antifluorite Mg2Ge (Fm-3m)
functional: PET-OMat-S (machine-learned potential)
V/N: 22.0 Å3/atom

double perovskite barium magnesium tungstate
functional: SevenNet-l3i5 (machine-learned potential)
V/N: 14.0 Å3/atom
lab value: volume = 13.32 Å³/atom (diffraction)

Na4SnP2 (R-3m, No. 166)
functional: PBEsol
V/N: 25.9 Å3/atom

Co3PtNi2 (I41/amd, No. 141), +1.2% (001) biaxial strain
functional: PET-OMat-S (machine-learned potential)
V/N: 11.8 Å3/atom

MgCd3Zn2S6 (P3m1, No. 156)
functional: PBEsol
V/N: 22.5 Å3/atom

CaLaYCu6 (P6/mmm, No. 191)
functional: PBEsol+U
V/N: 18.7 Å3/atom

PdCu6Ge (P-6m2, No. 187)
functional: MS1
V/N: 12.1 Å3/atom

Al4ZrHfO10 (Amm2, No. 38)
functional: SevenNet-l3i5 (machine-learned potential)
V/N: 11.5 Å3/atom

1T-HfS2 (P-3m1)
functional: optB88-vdW
V/N: 22.3 Å3/atom

GeSe2 (germanium diselenide) (P63/mmc, No. 194)
functional: vdW-DF3-opt1
V/N: 21.6 Å3/atom

Hg4Mg2SeTe5 (Cm, No. 8)
functional: PET-OMAD-S (machine-learned potential)
V/N: 33.0 Å3/atom

AgLi2PSe4 (I-42m, No. 121)
functional: SCAN0
V/N: 22.8 Å3/atom

montroydite (mercury(II) oxide), -0.75% [100] uniaxial strain
functional: r2SCAN+rVV10
V/N: 16.1 Å3/atom
lab value: unstrained HgO (Pnma): volume = 16.07 Å³/atom (diffraction)

Zn2SiO4 (zinc silicate) (I-42d, No. 122), pressure: 7.5 GPa
functional: HSE06
V/N: 11.0 Å3/atom
lab value: Zn2SiO4 (R-3) at ambient pressure: volume = 12.42 Å³/atom (diffraction)

Cs2KSnOF5 (I4mm), -2.4% uniaxial strain along [110]
functional: HSE06
V/N: 20.0 Å3/atom

Ti6IrBi (Pm-3), at 1.5 GPa
functional: PBEsol
V/N: 16.3 Å3/atom

ScSiS3 (P-31m, No. 162)
functional: LDA
V/N: 20.0 Å3/atom

ScInPbBr6 (P312)
functional: r2SCAN
V/N: 36.4 Å3/atom

TiRuRhTl (F-43m, No. 216)
functional: PET-OMat-S (machine-learned potential)
V/N: 16.2 Å3/atom

MnBGe (P21/m)
functional: PBEsol
V/N: 10.5 Å3/atom

TaPd2 (Immm, No. 71)
functional: vdW-DF3-opt1
V/N: 15.4 Å3/atom
lab value: volume = 15.36 Å³/atom (diffraction)

Li2HfF6 (lithium hexafluorohafnate) (P-31m, No. 162)
functional: WC
V/N: 11.2 Å3/atom
lab value: volume = 11.06 Å³/atom (293 K, diffraction)

K2NbCl2Br4 (C2/m, No. 12), pressure: 1.5 GPa
functional: MACE-MPA-0 (machine-learned potential)
V/N: 29.5 Å3/atom

Mg4Ta2O9 (P-3c1, No. 165), P-3c1-ordered, unlike-pair fraction 17%
functional: PBEsol
V/N: 11.5 Å3/atom
lab value: Mg4Ta2O9 (P-3c1): volume = 10.82 Å³/atom (diffraction)

BaAg2SbSi (I4mm)
functional: LDA
V/N: 22.8 Å3/atom

Y2O2Te (yttrium oxytelluride) (I4/mmm, No. 139)
functional: r2SCAN
V/N: 19.2 Å3/atom

GeSbS (C2/m)
functional: r2SCAN+rVV10
V/N: 26.0 Å3/atom

Mg2PbHg2Te5 (R3m, No. 160)
functional: PET-MAD-S 1.6 (machine-learned potential)
V/N: 36.9 Å3/atom

Au2In2Sb (P-3m1, No. 164), -1% (0001) biaxial strain
functional: SevenNet-0 (machine-learned potential)
V/N: 24.6 Å3/atom

TaW4Co4 (I4/mmm, No. 139)
functional: r2SCAN
V/N: 13.5 Å3/atom

Hf3Br2Cl4 (P3m1, No. 156), -0.75% (0001) biaxial strain
functional: rev-vdW-DF2
V/N: 21.9 Å3/atom

Ir3Co (I4/mmm), +1% uniaxial strain along [001]
functional: PBEsol
V/N: 13.2 Å3/atom